tetragonal LiInO2 (lithium indium oxide) (space group I4_1/amd), +3.6% equibiaxial strain in (001), other strain components zero
functional: PBEsol
mean NN distance: 2.181 Å
shortest Li nearest-neighbour distance: 2.253 Å
d_max from Li to its first coordination shell: 2.478 Å

tetragonal KAlF4 (potassium tetrafluoroaluminate) (space group I-4m2)
functional: LDA
remark: doubtful: it includes the strain energy of another functional's geometry
E_f: -3.42 eV/atom

trigonal PtHgIn (space group P3m1), -1.2% equibiaxial strain in (0001)
functional: WC
computed bandgap energy: 0.00 eV

ZnGaAlO4 (space group Imma), -2.4% biaxial strain in the (001) plane
functional: PBEsol
d_max from Ga to its first coordination shell: 2.023 Å
(001) out-of-plane strain: 2.713 %

tetragonal SrAg2Ge2 (space group I4/mmm)
functional: PBEsol+D3(BJ)
remark: doubtful: it includes the strain energy of another functional's geometry
E_f: -0.39 eV/atom

rhombohedral Ga2NP (space group R-3m)
functional: LDA
computed bandgap energy: 0.00 eV

cubic Ga2PSb (space group F-43m)
functional: PBEsol
energy relative to the ordered R3m structure: 0.299 meV/atom

trigonal Al3GaN4 (space group P3m1), under 1.5 GPa pressure
functional: HSE06@PBE
computed minimum vertical band gap: 4.523 eV
lab value: Al0.75Ga0.25N (alloy, wurtzite, P63mc): band gap = 5.25 eV (film, 300 K, deep-UV photoluminescence)

cubic NiCo2Si (space group Fm-3m)
functional: r2SCAN
net magnetic moment μ: 0.81 μB per atom

NbPt3S6Se2 (space group P2/m), at 2 GPa
functional: LDA
remark: doubtful
density of electronic states g(E) within roughly 0.4 eV on either side of the Fermi level: 0.374 states/eV per atom

rhombohedral Pd3In3Sn2 (space group R3m), under 2 GPa pressure
functional: PBE
lattice parameter a: 4.516 Å
cell parameter along the c axis: 29.79 Å
mass per unit volume: 8.533 g cm⁻³
mean NN distance: 2.795 Å
shortest In nearest-neighbour distance: 2.735 Å
d_max from In to its first coordination shell: 3.662 Å

rhombohedral HgZnSSe (space group R3m), +1% equibiaxial strain in (0001)
functional: Stillinger-Weber (force field)
volume: 24.0 Å^3/atom

rhombohedral Zr4C3N (space group R-3m), -2.25% equibiaxial strain in (0001)
functional: revTPSS
density of electronic states g(E) within roughly 0.2 eV on either side of the Fermi level: 0.183 states/eV per atom

monoclinic MnFe2CoNi8 (space group C2/m), +2% uniaxial deformation along [100]
functional: PBE
lattice parameter a: 8.895 Å
unit-cell parameter b: 4.972 Å
cell parameter along the c axis: 6.127 Å
mass per unit volume: 8.522 g cm⁻³
mean NN distance: 2.480 Å
shortest Mn nearest-neighbour distance: 2.486 Å

fluorite-type tin dioxide
functional: PBEsol
remark: doubtful
density of electronic states g(E) within roughly 0.2 eV on either side of the Fermi level: 0.014 states/eV per atom

W2SnS6 (space group P3m1)
functional: PW91
remark: doubtful: it includes the strain energy of another functional's geometry
E_f: -0.48 eV/atom